{"compound": "barium copper sulfur fluoride", "space_group": "P4/nmm", "method": "r2SCANh", "computed energy band gap [eV]": 2.60, "experiment": "optical gap = 3.2 eV (at about 300 K)"}
{"compound": "praseodymium ruthenium aluminum boride PrRu₂Al₂B", "space_group": "P4/mmm", "method": "DFT-PBE", "remark": "4f moments left out", "magnetic moment [Bohr magnetons per atom]": 0.00}